DFT results

LDA run on zinc blende beryllium selenide (space group F-43m, no. 216) finished: volume per atom = 16.4 Å³/atom
r2SCAN+D3 run on K2CrO4 (space group Pnma) finished: volume per atom = 16.1 Å³/atom; vs experiment: volume 16.84 Å³/atom (diffraction)
revPBE+D3 run on Nb4Ba5O15 (space group P-3m1, no. 164) finished: volume per atom = 14.4 Å³/atom; vs experiment: volume 14.28 Å³/atom (298 K, diffraction)
LDA run on In3Gd (space group Pm-3m, no. 221) finished: volume per atom = 23.1 Å³/atom
SCAN run on alpha-calcium dihydride finished: volume per atom = 11.7 Å³/atom; vs experiment: volume 12.25 Å³/atom (150 K, diffraction)
HSE06+D3 run on delafossite copper(I) gallium oxide finished: volume per atom = 10.7 Å³/atom; vs experiment: volume 11.32 Å³/atom (diffraction)
PBE0 run on smithsonite (zinc(II) carbonate) finished: volume per atom = 9.4 Å³/atom; vs experiment: volume 9.39 Å³/atom (diffraction)
HSE06+D3 run on Cs5P5Se12 (space group P-4, no. 81) finished: volume per atom = 31.3 Å³/atom; vs experiment: volume 33.46 Å³/atom (292 K, diffraction)
LDA run on potassium metasilicate (K2SiO3) (space group P2_1/c, no. 14) finished: volume per atom = 15.7 Å³/atom; vs experiment: volume 16.80 Å³/atom (diffraction)
HSE06 run on ilmenite nickel titanium trioxide (space group R-3, no. 148) finished: volume per atom = 10.0 Å³/atom; vs experiment: volume 10.08 Å³/atom (diffraction)
r²SCAN run on MgCu2 (space group Fd-3m) finished: volume per atom = 14.0 Å³/atom; vs experiment: volume 14.42 Å³/atom (diffraction)
rVV10 run on α-tetraphosphorus trisulfide finished: volume per atom = 24.4 Å³/atom; vs experiment: volume 24.29 Å³/atom (diffraction)
BEEF-vdW run on Co2Sc (space group Fd-3m, no. 227) finished: volume per atom = 13.9 Å³/atom; vs experiment: volume 13.63 Å³/atom (diffraction)
r2SCANh run on Na3As-type trisodium antimonide finished: volume per atom = 29.1 Å³/atom; vs experiment: volume 29.48 Å³/atom (diffraction)
PBE+U run on skutterudite cobalt triantimonide finished: volume per atom = 23.6 Å³/atom; vs experiment: volume 23.05 Å³/atom (diffraction)
AM05 run on BaMgF4 (space group Cmc21) finished: volume per atom = 14.8 Å³/atom; vs experiment: volume 14.47 Å³/atom (150 K, diffraction)
vdW-DF2 run on AlB2-type manganese diboride finished: volume per atom = 8.0 Å³/atom; vs experiment: volume 7.93 Å³/atom (diffraction)
optB86b-vdW run on YCo3B2 (space group P6/mmm) finished: volume per atom = 10.7 Å³/atom; vs experiment: volume 11.01 Å³/atom (diffraction)
RPBE run on rock-salt YbSe (space group Fm-3m) finished: volume per atom = 26.4 Å³/atom; vs experiment: volume 26.09 Å³/atom (diffraction)
vdW-DF3-opt2 run on cubic barium metastannate finished: volume per atom = 14.2 Å³/atom; vs experiment: volume 13.87 Å³/atom (diffraction)
LDA run on europium diselenide (EuSe2) (space group I4/mcm, no. 140) finished: volume per atom = 23.5 Å³/atom
PBE0 run on Ca2InNbO6 (space group P21/c) finished: volume per atom = 12.4 Å³/atom; vs experiment: volume 12.52 Å³/atom (diffraction)
revPBE+D3 run on inverse spinel ferrous orthotitanate (space group Imma, no. 74) (remark: D3 may have made this false) finished: volume per atom = 10.6 Å³/atom; vs experiment: Fe2TiO4 (Fd-3m): volume 11.14 Å³/atom (diffraction)
BEEF-vdW run on alpha-ThSi2-type lanthanum disilicide finished: volume per atom = 21.7 Å³/atom
RPBE run on Sn4Ba8S15 (space group Pca2_1, no. 29) finished: volume per atom = 31.8 Å³/atom
r2SCAN+rVV10, at 300 K with vibrations run on zinc blende gallium(III) antimonide (space group F-43m, no. 216) finished: volume per atom = 28.6 Å³/atom
r2SCAN+D3 run on tetragonal bismuth(III) oxyiodide (space group P4/nmm, no. 129) finished: volume per atom = 24.6 Å³/atom; vs experiment: volume 24.16 Å³/atom (diffraction)
LAK run on YbKSiS4 (space group P2_1, no. 4) finished: volume per atom = 24.8 Å³/atom; vs experiment: volume 24.10 Å³/atom (298 K, diffraction)
PBEsol run on B1 lead monotelluride finished: volume per atom = 33.4 Å³/atom; vs experiment: volume 33.36 Å³/atom (120 K, diffraction)
r2SCAN+D3 run on half-Heusler BiPtLu (space group F-43m, no. 216) finished: volume per atom = 23.8 Å³/atom
MS2 run on D023 hafnium trialuminide finished: volume per atom = 16.8 Å³/atom
r2SCAN+rVV10 run on EuRu4Sb12 (space group Im-3) finished: volume per atom = 23.7 Å³/atom